First-principles data

[HSE06@PBE] Tl2O (thallium oxide), sheet, biaxial in-plane strain ε = -3%: calculated smallest direct gap = 1.245 eV
[HSE06@PBE] Ag2TaNbO6 (C2): calculated smallest direct gap = 3.043 eV
[mBJ] InGa2AlSb4 (indium gallium aluminum antimonide) (Cm), under 4.5 GPa: calculated smallest direct gap = 0.914 eV
[rSCAN] TiSiO4 (P6_3mc): calculated smallest direct gap = 4.400 eV
[HSE06@PBE] In2Si2O7 (C2/m), at 12 GPa: calculated smallest direct gap = 5.188 eV
[rev-vdW-DF2] BN, sheet, biaxial in-plane strain ε = +3%: calculated smallest direct gap = 4.462 eV
[HSE06@PBE] Ba2AlNbO6 (barium aluminum niobium oxide) (Fm-3m): calculated smallest direct gap = 4.871 eV
[DFT (PBEsol)] MgPb2S2Se (P3m1): calculated smallest direct gap = 1.520 eV
[HSEsol] Ag3NO4 (P-43n): calculated smallest direct gap = 1.504 eV
[GLLB-SC] CdP2 (cadmium phosphide) (I4_122): calculated smallest direct gap = 2.015 eV [experiment: CdP2 (P43212): band gap 2.06 eV (single crystal, 300 K)]
[PBE+D3(BJ)] ordered In0.125Ga0.875Se (P3m1), shear strain of +3.6% between the [1-100] and [0001] directions: calculated smallest direct gap = 0.636 eV
[HSE06@PBE] NaYSeTe (R3m), on the lattice of NaBiSeTe: calculated smallest direct gap = 3.149 eV
[HSE06@PBE] Cd3MgSe3Te (P3m1), [11-20] axis strained uniaxially by +1%: calculated smallest direct gap = 1.417 eV
[PBE+D3(BJ)] HfSnS2Se2 (P3m1), -4.5% biaxial strain in the (0001) plane (remark: doubtful: the gap is so narrow that the bands may be crossed or inverted): calculated smallest direct gap = 0.985 eV
[HSE06@PBE] InGa3Al3Sb7 (indium gallium aluminum antimonide) (Cm): calculated smallest direct gap = 1.151 eV
[DFT (PBEsol)] ordered Ga1.5Al0.5O3 (Cm), +2% strain along [001], no Poisson relaxation: calculated smallest direct gap = 2.561 eV [experiment: Ga1.5Al0.5O3 (alloy, monoclinic beta, C2/m): band gap 5.15 eV (film, XPS energy loss onset)]
[r2SCAN+rVV10] SbSBr (Pnma), on the lattice of SbSI: calculated smallest direct gap = 2.023 eV [experiment: unstrained SbSBr (Pnma): optical gap 2.2 eV (approximate, light absorption)]
[HSE06 hybrid DFT] Cd2SSe (P3m1), +1.5% uniaxial strain along [0001], other dimensions held: calculated smallest direct gap = 1.728 eV
[HSE03] TeSe2 (P4_32_12), +2% isotropic strain within the (110) plane (remark: doubtful: the step to a band edge, which was taken from another method's bands, may not hold here): calculated smallest direct gap = 1.421 eV
[HSE06@PBE] In2GaAl5N8 (indium gallium aluminum nitride) (P3m1): calculated smallest direct gap = 2.013 eV
[GW (G0W0@PBE)] zinc blende HfC (remark: doubtful: the step to a band edge, which was taken from another method's bands, may not hold here): calculated smallest direct gap = 0.483 eV
[GW (G0W0@PBE)] Ge4SSeTe2 (Pm), -2% biaxial strain in the (001) plane: calculated smallest direct gap = 0.660 eV
[PBEsol0] Cd5PbS5Se (P3m1), under 0.5 GPa: calculated smallest direct gap = 2.256 eV
[GLLB-SC] Be2Zn2SeSTe2 (P3m1): calculated smallest direct gap = 2.167 eV